Ag<sub>5</sub>F<sub>4</sub>Cl (I4/m, #87) by DFT-r2SCAN → average volume per atom 15.9 Å3/atom
YGa<sub>3</sub>N<sub>4</sub> (Pmm2, #25) by DFT-r2SCAN → average volume per atom 12.9 Å3/atom
CuGaSnSe4 (I-4), +2% biaxial strain in the (001) plane by PET-OMat-S (machine-learned potential) → average volume per atom 26.5 Å3/atom
YZnSn (P6<sub>3</sub>/mmc, #194), (0001)-plane biaxial strain: -0.5% by DFT-PBEsol → average volume per atom 21.6 Å3/atom
Cs<sub>2</sub>NaMnH<sub>6</sub> (P-3m1, #164), (0001)-plane biaxial strain: +1.5% by AM05 → average volume per atom 20.2 Å3/atom
Sc<sub>4</sub>LaZn (Pmma, #51) by PET-OMAD-S (machine-learned potential) → average volume per atom 24.7 Å3/atom
Ti2TaCu3 (Cmmm) by DFT-r2SCAN → average volume per atom 14.3 Å3/atom
ZnZr (Pm-3m) by DFT-r2SCAN → average volume per atom 18.4 Å3/atom; vs lab value: volume 18.56 Å³/atom (diffraction)